In3Ga2P3As2 (#44), +1.5% biaxial strain in the (010) plane by DFT-r2SCAN → mean electron effective mass 0.05 electron masses
Pd6AlBBi (#174), -2.4% uniaxial strain along [0001] by DFT-r2SCAN → density of states within about 0.2 eV of the Fermi level 0.297 states/eV per atom, energy relative to the unstrained cell 3.303 meV/atom, uniaxial stress, positive in tension -3.081 GPa
AgIn2 (R3m), +0.75% uniaxial strain along [11-20] by DFT-PBE (remark: doubtful: the cells may differ in a second way, such as a distortion that only some of them made, so their differences needn't come from the stated change) → volume 23.9 Å³ per atom [experimental value: unstrained AgIn2 (I4/mcm): volume 22.17 Å³/atom (diffraction)]
AlGaNAs (#156) by DFT-PBE → density of states within about 0.2 eV of the Fermi level 0.131 states/eV per atom
indium scandium aluminum nitride (In3ScAl2N6) (#157), -0.8% uniaxial strain along [11-20] by DFT-PBE → hole mass (harmonic mean over directions) 0.531 m_e, energy relative to the unstrained cell 0.493 meV/atom, uniaxial stress, positive in tension -1.381 GPa
Zr2CoNiIn intermetallic (#65), -0.75% biaxial strain in the (001) plane by DFT-PBEsol → longest distance from Zr to its first shell of neighbours 2.691 Å, strain normal to the (001) plane 0.858 %
ZrSiC2 (#186) by GW (G0W0@PBE) → calculated band gap 1.11 eV
lithium gold rhenium oxide (LiAuRe2O8) (#82) by SevenNet-l3i5 (machine-learned potential) → formation energy -1.37 eV per atom
Hg2SSe (#156) by PET-MAD-S 1.6 (machine-learned potential) → volume 27.9 Å³ per atom
W3MoS8 (P-6m2), +0.5% uniaxial strain along [1-100] by GFN1-xTB (tight binding) → lowest optical phonon at the zone centre (negative if imaginary) 14.66 cm⁻¹
tetragonal CrB, -0.5% uniaxial strain along [100] by CHGNet 0.3.0 (machine-learned potential) → energy relative to the unstrained cell 0.099 meV/atom, uniaxial stress, positive in tension -0.814 GPa
titanium sulfide (TiS2), nanosheet by DFT-HSE06 → electron affinity 5.45 eV
LuNbSe6 (Pm), at 4 GPa by PBE+D3(BJ) → density of states within about 0.2 eV of the Fermi level 0.255 states/eV per atom
Ru7Rh intermetallic (#38) by CHGNet 0.3.0 (machine-learned potential) → volume 14.0 Å³ per atom
Zr2Nb3C2N3 (#160), at 6 GPa by DFT-r2SCAN → volume 11.3 Å³ per atom
calcium gallium phosphide (CaGa2P2) (#194), +2.4% biaxial strain in the (0001) plane by PBE+D3 (remark: without LO-TO splitting) → highest zone-center phonon frequency 311 cm⁻¹